K₂NbSe₆Ta (space group P4/mmm) was studied in SevenNet-l3i5 (machine-learned potential), where its atomic volume equals 27.6 Å^3/atom.
Within DFT (PBEsol), monoclinic AlNbO₄ (ε_[001] = +0.5%, uniaxial) is found to have an atomic volume of 11.8 Å^3/atom.
AlB₃N₄ (space group P-6m2) was studied in GFN1-xTB (tight binding) (remark: doubtful: it relaxed to a cell whose proportions differ from the given one's by over 8%), where its atomic volume equals 12.6 Å^3/atom.
Within rev-vdW-DF2, PbSnCO (space group R3m) is found to have an atomic volume of 19.2 Å^3/atom.
Experiment gives unstrained Si3N4 (P31c) a volume of 10.49 Å³/atom (diffraction). Within PET-OMat-S (machine-learned potential), alpha-Si3N4 (space group P31c) (-1% biaxial strain in the (0001) plane) is found to have an atomic volume of 10.5 Å^3/atom.
In experiments on unstrained I3Sb (R-3), the volume is 42.20 Å³/atom (diffraction). Within rev-vdW-DF2, I₃Sb (space group P6₃) (ε_[11-20] = -1.2%, uniaxial) is found to have an atomic volume of 40.8 Å^3/atom.
Within MACE-MPA-0 (machine-learned potential), W2MoCrC4 (space group Pmm2) is found to have an atomic volume of 9.9 Å^3/atom.
Within DFT (PBEsol), AlBSb₂ (space group R3m) (under 3 GPa) is found to have an atomic volume of 22.5 Å^3/atom.
AgCu₃O₂ (space group Cmce) was studied in DFT-LDA, where its atomic volume equals 13.2 Å^3/atom.
Within PET-OMat-S (machine-learned potential), AlP₂Sc (space group R3m) is found to have an atomic volume of 23.5 Å^3/atom.
Within DFT (PBE), CaPbHfTiO6 (space group P-42c) is found to have an atomic volume of 12.8 Å^3/atom.
Within PET-OMat-S+D3(BJ) (machine-learned potential), MgCd2Zn3Se6 (space group P31m) is found to have an atomic volume of 25.1 Å^3/atom.
Within DFT (PBE), Ga₂S₄Zn (space group Aem2) is found to have an atomic volume of 21.8 Å^3/atom.
Within DFT (PBEsol), O₆ScSr₂Ta (space group C2/c) (biaxial ε∥ = +1%, (001) plane) is found to have an atomic volume of 13.1 Å^3/atom.
Within SevenNet-0 (machine-learned potential), Cu₃LiNi₃Sn (space group Amm2) (biaxial ε∥ = -0.8%, (100) plane) is found to have an atomic volume of 12.4 Å^3/atom.
Within SevenNet-l3i5 (machine-learned potential), GaInO₆Sc₂ (space group P-6m2) (under 3 GPa) is found to have an atomic volume of 12.2 Å^3/atom.
Within DFT (PBEsol), Nb₃O₈W (space group Cmmm) is found to have an atomic volume of 11.5 Å^3/atom.
Within DFT (PBE), CrN₅Nb₄ (space group C2/m) is found to have an atomic volume of 10.5 Å^3/atom.
Ag₄NiPdSn₂ (space group Pm) (biaxial ε∥ = +3%, (001) plane) was studied in LAK, where its atomic volume equals 19.1 Å^3/atom.
Within PET-OMat-S (machine-learned potential), Cd₂Mg₃Te₈Zn₃ (space group Cmm2) is found to have an atomic volume of 33.0 Å^3/atom.
MoSSe (space group P3m1) was studied in GFN1-xTB (tight binding) (remark: doubtful: it relaxed to a cell whose proportions differ from the given one's by over 8%), where its atomic volume equals 19.0 Å^3/atom.
Within MACE-MPA-0 (machine-learned potential), BiCd₂O₆Ta (space group R-3) (biaxial ε∥ = -2%, (0001) plane) is found to have an atomic volume of 14.0 Å^3/atom.
Within PBE+D3, 2H-SnS2 (space group P-3m1) is found to have an atomic volume of 23.3 Å^3/atom.
Experimentally, CoSi2 (Fm-3m) has a volume of 12.87 Å³/atom (diffraction). Within GFN1-xTB (tight binding), fluorite-type CoSi₂ (space group Fm-3m) is found to have an atomic volume of 13.7 Å^3/atom.
CoFe₄ (space group Fmmm) (ε_[010] = +1%, uniaxial) was studied in DFT (PBE), where its atomic volume equals 11.5 Å^3/atom.
Within DFT (PBEsol), Ag₂AlCu (space group P2/m) is found to have an atomic volume of 14.9 Å^3/atom.
AgCu4NiSn2 (space group Pm) (-0.8% biaxial strain in the (010) plane) was studied in MACE-MPA-0 (machine-learned potential), where its atomic volume equals 14.8 Å^3/atom.
Si3P4 (space group Fd-3m) was studied in DFT (r2SCAN), where its atomic volume equals 17.1 Å^3/atom.
Within MACE-MPA-0 (machine-learned potential), CdInPdZn (space group P4mm) is found to have an atomic volume of 18.6 Å^3/atom.
Si2GeO6 (space group C2) (-1.6% biaxial strain in the (010) plane) was studied in DFT (PBE), where its atomic volume equals 13.3 Å^3/atom.
Experimentally, AlNi (Pm-3m) has a volume of 11.96 Å³/atom (diffraction). AlNi (space group C2/m) was studied in DFT (r2SCAN), where its atomic volume equals 12.2 Å^3/atom.
Within DFT (PBEsol), Ga₆PS₄Sb (space group C2/m) is found to have an atomic volume of 18.6 Å^3/atom.